Q: What does LAK give for CdO (Fm-3m) (-0.8% biaxial strain in the (001) plane)?
A: The atomic volume is 14 Å³ per atom.
Measurements on unstrained CdO (Fm-3m) find a volume of 12.95 Å³/atom (diffraction).